Task: estimate the PBE result for CrFeBP [Pmn21].
Answer: a 3.400 angstrom, b-axis length 5.514 angstrom, unit-cell parameter c 4.176 angstrom, density ρ 6.346 g/cm3 and mean NN distance 2.141 angstrom

Task: estimate the PBE result for MgZn [P63/mmc] (+2.4% uniaxial strain along [0001]).
Answer: ⟨ε_⊥⟩ -0.587 %

Task: estimate the r2SCAN+D3(BJ)-ATM result for tetragonal Au2BrF [I41md].
Answer: frequency of the lowest Γ-point optical mode (negative values denote imaginary frequencies) 47.65 1/cm

Task: estimate the rVV10 result for a sheet of Hf4SeS7.
Answer: electron affinity 5.2 eV

Q: What does PBE give for tetragonal SnTi2Sr3O9 [P4/mmm] (+2.4% uniaxial strain along [100], other dimensions held)?
A: The energy difference ΔE with respect to the unstrained lattice is 5.898 meV per atom and the applied uniaxial stress (σ > 0 for tension) is 6.247 GPa.

Q: What does PET-OMAD-S (machine-learned potential) give for trigonal ZrSi3Ge4 [P3m1]?
A: The cell volume per atom is 23 Å³ per atom.

Q: What does PBE give for monoclinic Ga4FeAgSe8 [C2] (+4.5% shear strain between [010] and [100])?
A: The electronic density of states near the Fermi level (within about 0.4 eV) is 0.360 states/eV per atom, the spin polarization around the Fermi energy is -5.34 %, the max. atomic spin moment m_s is 3.220 μB, the energy difference ΔE with respect to the unstrained lattice is 3.452 meV per atom and the shear stress σ_s is 0.987 GPa.

Task: estimate the HSE06@PBE result for hexagonal MoWSe2Te2 [P-6m2].
Answer: computed lowest direct bandgap 1.161 eV

Task: estimate the PBE result for orthorhombic ZnMgCd2S2Se2 [Fmm2] (-0.8% uniaxial strain along [010]).
Answer: longest Se bond length in the first coordination shell 2.656 angstrom and ⟨ε_⊥⟩ 0.273 %

Q: What does PBEsol give for rhombohedral AlGa2In2As5 [R3m] (-0.5% uniaxial strain along [11-20])?
A: The unit-cell parameter c is 50.68 angstrom, the density ρ is 5.148 g/cm3, the mean NN distance is 2.485 angstrom, the minimum first-shell coordination distance d_min of As is 2.443 angstrom, the longest As bond length in the first coordination shell is 2.635 angstrom and the ⟨ε_⊥⟩ is 0.134 %.

Task: estimate the PBEsol result for trigonal Zn2SeTe [P3m1].
Answer: average electron effective mass 0.09 m_0

Q: What does PBE give for L12 FePt3 [Pm-3m] (remark: not the ground state)?
A: The cell volume per atom is 15 Å³ per atom.
When FePt3 (Pm-3m) is measured, the volume is 14.42 Å³/atom (diffraction).

Task: estimate the HSE06 result for an atomically thin sheet of antimony telluride (-3% biaxial strain in its plane).
Answer: computed band gap 1.1 eV

Q: What does PBEsol give for trigonal Pt2PdCo3 [P3m1]?
A: The electronic density of states near the Fermi level (within about 0.2 eV) is 0.941 states/eV per atom, the spin polarization around the Fermi energy is -60.98 % and the max. atomic spin moment m_s is 2.005 μB.

Q: What does PBEsol give for orthorhombic Ni3CoSi8 [Cmmm] (+3% uniaxial strain along [010])?
A: The electronic density of states near the Fermi level (within about 0.4 eV) is 0.212 states/eV per atom, the energy difference ΔE with respect to the unstrained lattice is 4.619 meV per atom and the applied uniaxial stress (σ > 0 for tension) is 3.381 GPa.

Task: estimate the AM05 result for trigonal Al2Ni [P-3m1] (+1.5% biaxial strain in the (0001) plane).
Answer: computed band gap 0.0 eV